| crystal | space group | case | functional | remark | result | experiment |
|---|---|---|---|---|---|---|
| TmZrPtAgSn₂ | R3m | - | HSE06 | 4f levels left out | theoretical Eg 0.50 eV | - |
| Au₂InSb | Pm | - | Eliashberg theory (on r²SCAN's linear response, with PBEsol's spin-orbit correction) | - | r2SCAN electronic specific heat coefficient γ, including any spin-orbit correction 6.61 mJ/(mol K²); anisotropic Eliashberg Tc with the r2SCAN functional (incl. SOC correction, if any) 3.1 K; electron-phonon coupling constant 0.80; superconducting transition temperature from isotropic Eliashberg theory 2.9 K; superconducting gap variation across the Fermi surface (r2SCAN, SOC-corrected where applicable) 47 %; London magnetic penetration depth of the defect-free crystal (r2SCAN plus any SOC correction) 37 nm | - |
| Mg₃Si₅As₆ | R3 | - | r²SCANh | without LO-TO splitting | maximum zone-center phonon frequency (no LO-TO splitting) 460 cm^-1 | - |
| LaBi₂ | Pnnm | - | r²SCAN+rVV10 | - | mass per unit volume 9.64 g/cm3; signed distance to the hull of all other phases (positive above) -16 meV per atom; cohesive energy per atom 3.99 eV per atom; Fermi-level density of states 0.42 per eV per atom | - |
| LiMg₂SbP | Cmcm | (110) face | LDA | - | specific surface energy 0.54 J/m^2 | - |
| Bi₂ZrO₄F₂ | Aea2 | - | HSE06 | - | volume 15.7 Å3/atom | - |
| Zr₉O₂N₄ | P3̄c1 | - | r2SCAN | - | formation enthalpy -1.83 eV per atom | - |
| CuAlSi₂P₄ | I4̄2m | - | HSE06+D3 | without LO-TO splitting | maximum zone-center phonon frequency (no LO-TO splitting) 542 cm^-1 | - |
| infinite-layer CaCuO₂ | - | gap: HSE06, wavelength: 332, period: 91, width: 27, height: 136 | Meep, on r²SCAN+U with the gap of HSE06 | - | wire-grid polarisation extinction ratio for 332 nm light 19.8 dB; wire-grid polarizer transmittance at 332 nm 70 % | - |
| NaHoF₄ | C2 | - | r2SCAN | 4f moments left out | net magnetic moment μ 0.00 μB per atom | - |
| SrGa₂TiN₄ | P3₁21 | - | r2SCAN | without LO-TO splitting | maximum zone-center phonon frequency (no LO-TO splitting) 762 cm^-1 | - |
| KAu₄Ga₆ | I4/mmm | (104) face | r2SCAN | - | specific surface energy 0.65 J/m^2 | - |
| PtAsP | P2₁3 | - | r²SCAN+rVV10 | - | theoretical Eg 0.83 eV | - |
| Ca₄MgRu | F4̄3m | - | r2SCAN | - | K0 31 GPa | - |
| CsRbMgGeTe₄ | C2 | - | DD-r²SCANH with spin-orbit coupling | - | DD-r2SCANH minimum direct gap minus fundamental gap 0.18 eV | - |
| LuMgHf₂N₄ | I4̄m2 | - | r2SCAN | - | minimum plasma energy over polarizations 4.18 eV; ratio of the two largest principal plasma energies (smaller/larger) 1; solar-weighted absorptance of a planar surface 50 %; visible light transmittance of a film 10 nm thick 91 %; LSPR quality factor −ε′/ε″ (λ = 633 nm) 0.00; power reflection coefficient at 633 nm 13 % | - |
| TaMoNiB₂ | Imm2 | - | r2SCAN | - | net magnetic moment μ 0.00 μB per atom | - |
| FeTi₂NbO₈ | Amm2 | - | PBEsol, on the structure from r²SCAN+U | - | PBEsol high-frequency dielectric constant 8.89 | - |
| CaY2S4 | Fd-3m | (311) surface | r2SCAN | - | specific surface energy 0.79 J/m^2 | - |
| ScWC₂ | R3̄m | - | r²SCAN with the coupling to phonons | - | γ (r2SCAN) 9.89 mJ/(mol K²) | - |
| RbB₂AsO₆ | I4̄2d | (001) face | r2SCAN | - | specific surface energy 0.18 J/m^2 | - |
| beta-MoB₂ | - | - | r2SCAN | - | modulus of elasticity in shear 237 GPa; Young modulus 567 GPa | MoB2 (phase not stated): Young's modulus = 569 GPa |
| BaKrF₈ | P422 | - | r²SCAN+rVV10 | - | volume 14.0 Å3/atom | - |
| Be₁₂SiB₆ | Pmm2 | - | r2SCAN | - | net magnetic moment μ 0.00 μB per atom | - |
| CaMg₂Bi₂ | P3̄m1 | temperature: 300, grain: 50 | Boltzmann equation in PET-MAD, on a structure that the potential relaxed and DFT didn't | - | direction-averaged lattice thermal conductivity at 300 K from the phonon BTE with a machine-learning interatomic potential 3.98 W/(m·K); κph at 300 K along the most thermally conductive direction, from the BTE using a machine learning potential (MLP) 4.02 W/(m·K); smallest principal value of the MLIP-based BTE lattice thermal conductivity tensor at 300 K 3.96 W/(m·K); ratio of maximum to minimum directional lattice thermal conductivity at 300 K from the Boltzmann transport equation with a machine learning interatomic potential 1.02; MLIP-BTE average κ_lat at 300 K with no isotope scattering 4.01 W/(m·K); average phonon linewidth-to-frequency ratio at 300 K from the Boltzmann transport equation with a machine-learned interatomic potential 1.70 % | thermal conductivity = 2.91 W/(m K) (polycrystal, 295 K, less the electrons' part, measured total less Wiedemann-Franz electronic part) |
| Be₂PH | Pm | - | an NMR calculation (GIPAW in r²SCAN-L, calibrated on measured shifts) | - | ³¹P NMR shift -459 ppm | - |
| CaBi₃O₆ | R3̄ | (011̄2) face | r2SCAN | perhaps lowered by a distortion | specific surface energy 0.28 J/m^2 | - |
| NH₄Zn₄RhZr₃F₂₄ | P1 | (001) face | r²SCAN+rVV10 | - | specific surface energy 0.44 J/m^2 | - |
| CoAlO₃ | R3c | temperature: 300 | r2SCAN | - | lattice thermal conductivity along the c axis at 300 K (BTE, r2SCAN) 68.45 W/(m·K) | - |
| Ag₂Te₁₇ | C2 | temperature: 600, bands: hse06, carriers: electrons, doping: 19 | strained cells' levels (r²SCAN, without spin-orbit coupling) | - | CBM deformation potential E_def 1.9 eV | - |
| B1 YP | - | - | r2SCAN | - | mass per unit volume 4.34 g/cm3; signed distance to the hull of all other phases (positive above) -271 meV per atom; cohesive energy per atom 5.64 eV per atom; Fermi-level density of states 0.07 per eV per atom | density = 4.32 g/cm³ (X-ray), cohesive energy = 1051 kJ/mol, or 5.446 eV per atom (heats of formation) |
| Lu₂MoO₆ | C2/c | - | r²SCAN+U | - | K0 139 GPa | - |